AgNi7 [Fm-3m], neutral antisite Ag on the Ni sublattice (next to 2 Ag and 10 Ni), 32-atom cell / GGA-PBEsol / density of states within about 0.4 eV of the Fermi level: 1.505 states/eV per atom / spin polarisation near the Fermi level: -56.30 % / net spin moment of the cell: 14.12 μB / largest spin moment on one atom: 0.590 μB
(11-20)-oriented copper aluminum ditelluride surface [R-3m], 4.0 Å film / GGA-PBEsol (remark: doubtful: it includes the strain energy of another functional's geometry) / surface energy: 0.24 J/m2
PtW [P4/mmm], neutral vacancy on the W sublattice, 32-atom cell, W-rich / LAK (remark: doubtful: it includes the strain energy of another functional's geometry) / formation energy: 0.77 eV
Ge2SnN4 [I-42d] / GGA-PBEsol / mean electron effective mass: 0.13 m_e
(010)-oriented AlBN2 surface [Pmc21], 15.1 Å film / HSE / computed band gap: 3.31 eV
TaZrHfSe6, substitutional I impurity at the Se site (next to 2 Ta and 1 Zr) in a sheet, 1 in 18 / MACE-MPA-0 (machine-learned potential) / substitution energy: 0.22 eV
HfTiS4 [P2/m], sheet, 1 layer / PBE+D3(BJ) / ionization energy: 6.00 eV
Ga3InP3As [P1] / revTPSS / volume: 22.2 Å³/atom
(110)-oriented SnAgNi2 surface [Fm-3m], 8.6 Å film / BLYP (remark: doubtful: it includes the strain energy of another functional's geometry) / surface energy: 0.44 J/m2
ordered Ge0.5Si0.5O2 [I-4], neutral antisite Ge on the Si sublattice, 30-atom cell, from the pure elements / MACE-MPA-0 (machine-learned potential) / formation energy: 3.51 eV
TiSnS2Se2 [Pm] / PBE+D3(BJ) / volume: 22.3 Å³/atom
SnGeBi2Sb2Te8, ultrathin sheet / GGA-PBE / mean distance to the nearest neighbour: 3.040 Å / height between the outermost atoms: 11.13 Å / lattice constant a: 4.372 Å / lattice constant b: 7.598 Å / mean distance from Sn to its 6 nearest neighbours: 3.151 Å / mean distance from Ge to its 6 nearest neighbours: 3.050 Å
RuSc3C4 [Immm] / r²SCAN+D3(BJ)-ATM / density of states within about 0.2 eV of the Fermi level: 0.316 states/eV per atom
CoNi3Si8 [Pmmm], Pt substituting for Ni (site 2 of 2), 1 in 6 / GGA-PBEsol / substitution energy: 0.07 eV
(010)-oriented NiPtGeSi surface [P21/m], 5.4 Å film / GGA-PBEsol (remark: doubtful: it includes the strain energy of another functional's geometry) / surface energy: 1.68 J/m2
RbCsAs2O4 [Pmc21] / MACE-MPA-0+D3(BJ) (machine-learned potential) / shear modulus (Hill average): 8.18 GPa / Young's modulus (Hill average): 21.52 GPa / highest zone-centre vibration of the computed cell: 796.6 cm⁻¹ / energy of mixing from RbAsO2 and CsAsO2 in the Pbcm structure: 8.094 meV/atom / Poisson's ratio (Hill average): 0.316 / longitudinal speed of sound in a polycrystal: 2.678 km/s
Cr2Si2TeS5, ultrathin sheet / WC (remark: not the ground state; doubtful) / electron affinity: 4.55 eV
PtNi3Si4 [Pm], substitutional Ag impurity at the Ni site (site 2 of 3), 1 in 12 / optB88-vdW (remark: doubtful: it includes the strain energy of another functional's geometry) / substitution energy: 2.41 eV
Hf3ZrO8 [Pmm2], neutral Hf vacancy (site 2 of 2), 24-atom cell, from the pure elements / r²SCAN / formation energy: 17.09 eV
(0001)-oriented Nb3Te4 surface [P63/m], 7.2 Å film / GGA-PBEsol / density of states within about 0.2 eV of the Fermi level: 0.655 states/eV per atom
GaSb [I-4m2], (100) surface, 16.3 Å film / r²SCAN+D3(BJ) (remark: doubtful: it includes the strain energy of another functional's geometry) / surface energy: 0.59 J/m2
γ-sodium ferrite, neutral interstitial Li atom, 32-atom cell / PBE0 / computed gap between filled and empty levels: 1.839 eV / net spin moment of the cell: 1 μB / largest spin moment on one atom: 4.006 μB
(110)-oriented α-tin monosulfide surface, 5.7 Å film / HSEsol / computed smallest direct gap: 1.623 eV; vs lab value: bulk SnS (orthorhombic layered Pmcn, Pnma): smallest direct gap 1.29 eV (300 K, polarised photoluminescence)
δ′-NbN [P63/mmc], Mo substituting for Nb, 1 in 18 / GGA-PBE / lattice constant a: 2.976 Å / lattice constant c: 5.570 Å / mean distance from the doped site to its 6 nearest neighbours: 2.188 Å / change in volume per atom: -0.323 %